Computed values

Ag3PS4 (#31), Bi-on-Ag substitution (site 1 of 2), 1 in 12 by r²SCAN → calculated widest band gap in the vicinity of the Fermi level 1.532 eV, calculated electronic gap between occupied and empty levels 1.532 eV [lab value: undoped Ag3PS4 (Pmn21): optical gap = 2.43 eV (at room temperature, by diffuse reflectance)]
Ti12O23Cl (#42) by HSE06 → calculated widest band gap in the vicinity of the Fermi level 2.721 eV, calculated electronic gap between occupied and empty levels 0.000 eV
HfGe2Si3N8 (R-3m), In substituting for Si, 1 in 6 by HSE06 → calculated widest band gap in the vicinity of the Fermi level 2.071 eV, calculated electronic gap between occupied and empty levels 0.000 eV
RbKSe5 (Cm), neutral Se vacancy (4-fold site), 28-atom cell by PBEsol → calculated widest band gap in the vicinity of the Fermi level 0.492 eV, calculated electronic gap between occupied and empty levels 0.000 eV
Sc7NiI12 (#148) by HISS (remark: doubtful) → calculated widest band gap in the vicinity of the Fermi level 1.595 eV
Sc6IrO12 (R-3), neutral H interstitial, 38-atom cell by PBE0 → calculated widest band gap in the vicinity of the Fermi level 2.296 eV, calculated electronic gap between occupied and empty levels 2.058 eV, total spin magnetic moment of the cell 5 μB, largest on-site spin moment 1.420 μB
ordered AlP0.75As0.25 (#25), neutral As vacancy, 32-atom cell by PBEsol → calculated widest band gap in the vicinity of the Fermi level 0.474 eV, calculated electronic gap between occupied and empty levels 0.000 eV
CuCoSnS4 (#74) by HSE06 → calculated widest band gap in the vicinity of the Fermi level 1.407 eV, calculated electronic gap between occupied and empty levels 1.407 eV
RbHS (R3m), Cs substituting for Rb, 1 in 12 by HSE06 → calculated widest band gap in the vicinity of the Fermi level 4.253 eV, calculated electronic gap between occupied and empty levels 4.253 eV
Si2CN4 (Pc) by PBE0 → calculated widest band gap in the vicinity of the Fermi level 6.535 eV, calculated electronic gap between occupied and empty levels 6.535 eV
LuVO4 (#15), Ga-on-vanadium substitution, 1 in 4 by HLE17 → calculated widest band gap in the vicinity of the Fermi level 1.475 eV, calculated electronic gap between occupied and empty levels 0.726 eV [lab value: undoped LuVO4 (I41/amd): band gap = 3.8 eV (single crystal)]
ordered Mg0.2Cd0.8Te (#160), Se-on-Te substitution (site 5 of 5), 1 in 20 by HISS → calculated widest band gap in the vicinity of the Fermi level 2.017 eV, calculated electronic gap between occupied and empty levels 2.017 eV